Within r²SCAN, ZrMoC2 (space group P63/mmc) is found to have a cell volume per atom of 11.4 A^3/atom.
Within r²SCAN+U+rVV10, MnV₃O₁₂H₁₂ (space group P1) is found to have a net spin moment of 0.36 μB per atom.
Within GGA-PBE, Mg₂Gd₂Sr (space group I4/mmm) is found to have a net spin moment of 0.00 μB per atom.
Within r²SCAN, CaK₂H₄ (space group I4/mmm) is found to have a calculated minimum direct band gap of 3.93 eV.
PdRb₂I₄ (space group I4/mmm) was studied in r²SCAN, where its calculated band-gap energy equals 1.24 eV.
Within G0W0@r²SCAN, magnesium silicon arsenide (space group P-42c) is found to have a G0W0-corrected r2SCAN minimum direct band gap of 1.41 eV and an Eg,dir − Eg (G0W0 on r2SCAN) of 0.11 eV. In the lab, MgSiAs2 (I-42d) shows a band gap of 1.83 eV.
Within GGA-PBE, SrGeTeO₆ (space group P312) is found to have a cell volume per atom of 14.0 A^3/atom. Experimentally, it has a volume of 13.34 Å³/atom (diffraction).
Within r²SCAN+rVV10, copper niobium sulfide (space group Fmm2) is found to have a net spin moment of 0.00 μB per atom.
Within r²SCAN, LuTi4C5 (space group R-3m) is found to have a modulus of rigidity of 157 GPa and a Young's modulus of elasticity of 385 GPa.
CoMgO₃ (space group P-1) was studied in r²SCAN+U, where its cell volume per atom equals 9.4 A^3/atom.
Within r²SCAN+D4, CH₃NCl₅ (space group P-3m1) is found to have a density of 1.62 g cm⁻³ and an energy above the lowest-energy combination of other phases of 156 meV atom⁻¹.
Mn₂CsAsS (space group Cmcm) was studied in r²SCAN, where its formation energy per atom equals -0.97 eV per atom.
Within r²SCAN, NaRhP (space group P4/nmm) (no spin) is found to have a modulus of rigidity of 34 GPa and a Young's modulus of elasticity of 87 GPa.
Within r²SCAN+U, MnCoNiO₄ (space group Imma) is found to have a highest magnetic moment on any atom of 2.65 μB, a net magnetization of 0.16 T and an energy change from FM to the most stable non-FM ordering of -45 meV per magnetic atom.
gadolinium monosilicide (space group Pnma) was studied in r²SCAN (remark: the magnetic order is undecided), where its highest magnetic moment on any atom equals 7.20 μB, its net magnetization equals 0.00 T, its spin polarization ratio at the Fermi energy (absolute value) equals 0.0 % and its energy change from FM to the most stable non-FM ordering equals -2 meV per magnetic atom. Experimentally, it has a saturation moment per atom of 3.65 μB (single crystal, in a saturating field, 4.2 K, pulsed-field magnetization up to 40 T).
Within r²SCAN, HgTi (space group P4/mmm) is found to have a bulk modulus B of 113 GPa.